Compound, Symmetry, System, experiment, Method, Remark, Volume [Å³/atom]
In5GaP3Sb3, P3m1, -, -, SG4, -, 28.7
MnPd7, I4/mmm, -, -, PBEsol, -, 14.4
NO2, P-1, -, "NO2 (P21/c): volume = 13.54 Å³/atom (228 K, diffraction)", PET-MAD-S 1.6+D3(BJ) (machine-learned potential), -, 13.0
Pt3Ag7, C2/m, ε_biax = -0.75% in the (001) plane, -, EAM (force field), -, 15.7
Cs2RuCl2Br4, I4/mmm, -, -, r2SCAN, -, 33.7
MgCu2Zn3Si2, P3m1, -, -, PET-OMat-S (machine-learned potential), -, 15.6
BaPd2Si2, P4/nmm, -, -, MS-B86bl, -, 20.9
ordered Hg0.4Zn0.6S, R3m, -2% uniaxial deformation along [1-100], -, PET-OMAD-S (machine-learned potential), -, 21.3
Hf2ZrS4Te2, P3m1, -, -, vdW-DF3-opt1, -, 24.2
Ti2Mn2Pd2AlGe, P-4m2, -, -, r2SCAN, -, 13.6
La2Pd2Au3, C2/m, -, -, r2SCAN, -, 21.7
Al2GaPAs2, Imm2, -, -, MACE-MPA-0 (machine-learned potential), -, 22.5
ZnSbAs, P213, under 1 GPa pressure, -, MS1, -, 21.3
KRbCd2Ru2Cl12, C2, -, -, r2SCAN, -, 28.9
Li2Cu2CrTe4, C2/m, -, -, PET-OMat-S (machine-learned potential), -, 22.2
TiTaCo2Al4, Pmm2, ε_biax = +0.75% in the (010) plane, -, r2SCAN, -, 14.1
3R-Lu2CCl2, -, -2% uniaxial deformation along [1-100], -, rev-vdW-DF2, -, 19.9
ZnWN2, P63mc, under 5 GPa pressure, -, MACE-MPA-0 (machine-learned potential), -, 10.5
Sr2HfSbO6, P21/c, -, -, PBEsol, -, 13.8
XeF2, I4/mmm, -, -, HSE06+D3, -, 23.0
MnRhCoAl, F-43m, -, -, LDA, -, 11.9
WRu3CoSi5, P4mm, ε_biax = +2.4% in the (001) plane, -, HSE12s, -, 12.4
Sr3Mg2Ag2Bi4, P-3m1, ε_biax = +1.2% in the (0001) plane, -, PET-OMat-S (machine-learned potential), -, 32.4
Sc4NiIn3, P4/mmm, ferromagnetic (110) sheets with alternating magnetization, -, r2SCAN, -, 20.7
NbAs2, C2/m, initial structure: C2/m, "volume = 18.01 Å³/atom (295 K, diffraction)", r2SCAN, -, 18.2
LuCuO2, R-3m, -, -, r2SCAN, -, 14.6
ordered Hf0.5Ti0.5O2, Pm, -, -, MACE-MPA-0 (machine-learned potential), -, 10.5
La3V2N6, I4/mmm, -, volume = 14.01 Å³/atom (diffraction), PBEsol, -, 13.5
B5AlN4P2, R3, +0.5% biaxial strain in the (0001) plane, -, r2SCAN, -, 9.0
CuRh5Al9, R3, under 9 GPa pressure, -, r2SCAN, -, 14.4
beta-O, R-3m, at 1 GPa, -, rev-vdW-DF2, "doubtful: the pseudopotential, basis or grid may have caused an error", 15.7
WMoSSe3, Pm, -1.6% uniaxial strain along [010], -, MACE-MPA-0+D3(BJ) (machine-learned potential), -, 19.8